r2SCAN+rVV10 predicts that MnTa3Se8 (#164) has a V/N of 22.6 Å3/atom. r2SCAN+U gives NaLuCu6O8 (#200) a V/N of 10.5 Å3/atom. In the lab, SrGa2O4 (P21/c) shows a volume of 14.42 Å³/atom (diffraction). r2SCAN gives SrGa2O4 (Pnma) a V/N of 11.0 Å3/atom. r2SCAN predicts that Y3RuAl3Si2 (#189) has a V/N of 19.4 Å3/atom. r2SCAN predicts that BaZn2O3 (#71) has a V/N of 13.3 Å3/atom. Experimentally, SrSnO3 (Pnma) has a volume of 13.07 Å³/atom (diffraction). r2SCAN gives orthorhombic SrSnO3 (Pnma) a V/N of 13.3 Å3/atom. r2SCAN gives CsCrN2 (Fd-3m) a V/N of 17.2 Å3/atom. r2SCAN predicts that CaZrMn4Si4 (#123) has a V/N of 15.3 Å3/atom. In experiments on ZnGeAs2 (I-42d), the volume is 22.40 Å³/atom (diffraction). HSE06 gives chalcopyrite ZnGeAs2 a V/N of 22.8 Å3/atom. In the lab, MgGa2S4 (C2/c) shows a volume of 20.81 Å³/atom (diffraction). r2SCAN+rVV10 gives MgGa2S4 (#166) a V/N of 20.6 Å3/atom. r2SCAN predicts that Zr2CO (#166) has a V/N of 12.7 Å3/atom. r2SCAN predicts that Pd4Cu3 (#12) has a V/N of 13.8 Å3/atom. r2SCAN gives Dy6IrSe5 (C2/m) a V/N of 24.5 Å3/atom. r2SCAN+rVV10 predicts that Ni6SbTe2 (#107) has a V/N of 14.9 Å3/atom. r2SCAN gives Ta2Ni3Ru3 (Pmmm) a V/N of 13.3 Å3/atom. r2SCAN+rVV10 predicts that MgCd3S4 (#121) has a V/N of 24.4 Å3/atom.